{"compound": "chalcopyrite CdSnP2", "space_group": "I-42d", "method": "r2SCANh", "static dielectric constant": 12.5, "expt.": "static permittivity 11.8 (chalcopyrite)"}
{"compound": "chalcopyrite ZnGeAs2", "space_group": "I-42d", "method": "B3LYP", "C33 [GPa]": 98.0, "C44 [GPa]": 53.0, "C66 [GPa]": 51.5}
{"compound": "B1 CdO", "method": "AM05", "TO phonon frequency at Γ [cm⁻¹]": 246, "expt.": "zone-centre TO phonon 32.5 meV"}
{"compound": "B2 TiNi", "space_group": "Pm-3m", "method": "LAK", "Ti spin moment [Bohr magnetons]": 0.00, "Ni spin moment [Bohr magnetons]": 0.94}
{"compound": "CaIrO3", "space_group": "No. 63", "method": "B3LYP", "remark": "in its own antiferromagnetic order", "net spin moment [μB/atom]": 0.00, "expt.": "saturation moment per atom 0.008 μB (polycrystal, 5 K, SQUID magnetometry)"}
{"compound": "hcp Zn", "space_group": "P63/mmc", "method": "HSE06+D3, Reuss's bound, as under hydrostatic pressure", "bulk elastic modulus [GPa]": 72, "expt.": "bulk modulus 59 GPa"}
{"compound": "pyrophanite (MnTiO3)", "space_group": "R-3", "method": "rev-vdW-DF2", "length of lattice vector a [Å]": 5.109, "unit cell dimension c [Å]": 14.185, "expt.": "a = 5.136, c = 14.279 Å (ilmenite, ceramic, 300 K, hexagonal setting, powder XRD)"}
{"compound": "A15 V3Ge", "space_group": "No. 223", "method": "DFT-HSE06", "length of lattice vector a [Å]": 4.748, "expt.": "a = 4.769 Å (beta-W type (A15), X-ray diffraction)"}